## cubic ordered CoGa0.5Al0.5 (#225)
r²SCAN results
shear modulus: 118 GPa
Young's modulus: 289 GPa

## monoclinic Na2HgSiO4 (#7)
r²SCAN results
density: 5.02 g/cm³
energy above competing phases: 42 meV/atom
cohesive energy: 4.31 eV/atom

## hexagonal MgNiSi (#186)
r²SCAN results
energy of formation: -0.30 eV/atom

## GaGeO3 (P-31m)
r²SCAN results
energy of formation: -1.82 eV/atom

## tetragonal LiMg4RhF12 (#109)
r²SCAN results
density: 3.66 g/cm³
cohesive energy: 4.65 eV/atom

## orthorhombic MoCd7As16 (#23), (211) facet
r²SCAN+rVV10 results
remark: may be polar
surface energy: 0.58 J/m2

## rhombohedral Na7Bi2Nb5O21 (#146)
r²SCAN results
energy of formation: -2.30 eV/atom

## orthorhombic Tl2LaCl5 (#62)
HSE results
calculated least direct gap: 4.35 eV
calculated band gap with spin-orbit coupling: 4.04 eV

## tetragonal ordered Cs0.5K0.5HfTa16Bi2 (#99), no spin
r²SCAN+rVV10 results
energy of formation: -0.03 eV/atom

## Li2SrCaCuPN4 (P21)
an estimate of Ce³⁺'s light (r²SCAN+U ΔSCF and a learned potential's force constants) results
estimated Stokes shift of Ce³⁺: 0.42 eV
estimated width of each of Ce³⁺'s two emission bands at 300 K: 267 meV

## orthorhombic BaCuGe (#62), (001) facet
r²SCAN results
work function: 2.02 eV

## monoclinic Rb3BiO (#8), (31-1) facet
r²SCAN+rVV10 results
remark: may be polar
surface energy: 0.32 J/m2

## orthorhombic Si2OTeF4 (#63), (100) facet
r²SCAN+rVV10 results
ionization energy: 6.68 eV

## trigonal Zr2Pd2N (#164)
r²SCAN results
volume: 15.8 Å³/atom

## Ti6N7 (Cm), (010) surface
r²SCAN results
surface energy: 1.30 J/m2

## monoclinic Hg3(HF)2(OH)3F3 (#4)
r²SCAN+rVV10 results
shear modulus: 13 GPa
Young's modulus: 35 GPa

## GeSi2C3 (Cmc21), interstitial H
r²SCAN, against HSE06's band edges results
defect's donor level, below the conduction-band bottom: 1.51 eV
defect's acceptor level, above the valence-band top: 1.73 eV
defect's deepest level, from the nearer band edge: 1.51 eV
formation energy of interstitial H⁺ at the valence-band top: 1.48 eV

## Zn2SiO4-II
r²SCAN results
energy of formation: -2.24 eV/atom
expt.: Zn2SiO4 (willemite, R-3): formation enthalpy -1644 kJ/mol (298 K)

## tetragonal CaIr2Al2 (#139)
r²SCAN results
calculated band gap: 0.00 eV

## SnGe2F8 (P21/c), (101) surface
r²SCAN+rVV10 results
ionization energy: 7.69 eV

## trigonal IrPt3Sn4 (#164)
r²SCAN results
shear modulus: 52 GPa
Young's modulus: 141 GPa

## LiCoGa2 (Fm-3m)
r²SCAN+rVV10 results
remark: the magnetic order is undecided
net moment: 0.00 μB/atom

## trigonal Cu2MgI4 (#164)
r²SCAN+rVV10 results
shear modulus: 11 GPa
Young's modulus: 29 GPa

## monoclinic LaSb3O9 (#11)
r²SCAN results
mean surface energy of the equilibrium shape: 1.26 J/m²
share of the equilibrium shape on its main form of face: 29 %
flatness of the equilibrium shape: 1.33
elongation of the equilibrium shape: 1.01
sphericity of the equilibrium shape: 0.90
formation energy of a 5 nm particle: -1.838 eV per atom